Task: estimate the TM result for InGa2AlP4 (P-4m2).
Answer: mean atomic volume 21 Å³ per atom

Task: estimate the SCAN result for K2Mg2Si2O7 (P-31m) (at 4.5 GPa).
Answer: mean atomic volume 11 Å³ per atom

Q: What does r²SCAN+rVV10 give for A15 Mo3Si (Pm-3n)?
A: The mean atomic volume is 14 Å³ per atom.
In the lab, it shows a volume of 14.61 Å³/atom (diffraction).

Q: What does HSEsol give for CaYSn2 (P4/mmm)?
A: The mean atomic volume is 26 Å³ per atom.

Q: What does r²SCAN give for BaPdTe (Cmcm)?
A: The mean atomic volume is 29 Å³ per atom.

Q: What does r²SCAN-L give for Ta2CO (P4/mmm)?
A: The mean atomic volume is 11 Å³ per atom.

Q: What does HSE06 give for AgInSnTe4 (I-4)?
A: The mean atomic volume is 35 Å³ per atom.

Q: What does vdW-DF2 give for Hg2SbPO4I2 (Pm)?
A: The mean atomic volume is 25 Å³ per atom.

Task: estimate the r²SCAN+rVV10 result for ZrTiN2O (C2/m).
Answer: mean atomic volume 12 Å³ per atom

Q: What does rVV10 give for ordered In0.75Ga0.25Te0.5Se0.5 (Cm)?
A: The mean atomic volume is 33 Å³ per atom.

Q: What does GGA-PBEsol give for CaMgTe2 (R-3m)?
A: The mean atomic volume is 28 Å³ per atom.

Q: What does GGA-PBEsol give for TaCuGa2 (P4/mmm)?
A: The mean atomic volume is 14 Å³ per atom.

Q: What does MACE-MPA-0 (machine-learned potential) give for Heusler TaRu2Al?
A: The mean atomic volume is 15 Å³ per atom.

Q: What does PET-MAD-S 1.6 (machine-learned potential) give for NaCd2InSe2S2 (Fmm2)?
A: The mean atomic volume is 28 Å³ per atom.

Q: What does SevenNet-l3i5 (machine-learned potential) give for LaInCN2O2 (P3m1)?
A: The mean atomic volume is 15 Å³ per atom.

Task: estimate the HSE06 result for YIn4P5 (I-4m2).
Answer: mean atomic volume 27 Å³ per atom

Q: What does HSE03 give for ScZn2Al3 (P6/mmm)?
A: The mean atomic volume is 18 Å³ per atom.

Q: What does GGA-PBEsol give for rock-salt ScAs (Fm-3m)?
A: The mean atomic volume is 20 Å³ per atom.
Measurements on it find a volume of 20.39 Å³/atom (diffraction).

Task: estimate the GGA-PBEsol result for K2ZnO2 (I4/mmm).
Answer: mean atomic volume 20 Å³ per atom

Task: estimate the r²SCAN result for MgTaIr2 (Fm-3m).
Answer: mean atomic volume 15 Å³ per atom

Task: estimate the LDA result for GaSi2Ge (R3m).
Answer: mean atomic volume 17 Å³ per atom

Q: What does HSE06 give for LiVCoAl (F-43m) (+2.4% biaxial strain in the (001) plane)?
A: The mean atomic volume is 12 Å³ per atom.

Q: What does LDA give for SrLa2SnO6 (R3)?
A: The mean atomic volume is 15 Å³ per atom.

Q: What does PET-OMAD-S (machine-learned potential) give for ordered Mg0.4Cd0.2Zn0.4Te (I-4m2)?
A: The mean atomic volume is 31 Å³ per atom.

Q: What does LDA give for ordered In0.5Ga0.25Al0.25Sb (P-4m2)?
A: The mean atomic volume is 31 Å³ per atom.

Q: What does rVV10 give for GaGeTe (C2/m) (uniaxial [100] strain of +0.75%) (remark: doubtful: it relaxed to a cell whose proportions differ from the given one's by over 8%)?
A: The mean atomic volume is 29 Å³ per atom.

Task: estimate the r²SCAN result for In2Ga3N5 (R3m).
Answer: mean atomic volume 13 Å³ per atom

Q: What does PET-OMAD-S (machine-learned potential) give for TaMoCN (R3m)?
A: The mean atomic volume is 11 Å³ per atom.

Task: estimate the GGA-PBEsol result for n = 3 Ruddlesden-Popper Ba4Pb3O10.
Answer: mean atomic volume 16 Å³ per atom

Q: What does r²SCAN give for Ga4NP2As (Pm)?
A: The mean atomic volume is 18 Å³ per atom.

Task: estimate the rVV10 result for Sc2Si4O11 (P-1).
Answer: mean atomic volume 15 Å³ per atom

Q: What does OFR2 give for Ru2CuPtO8 (Immm)?
A: The mean atomic volume is 10 Å³ per atom.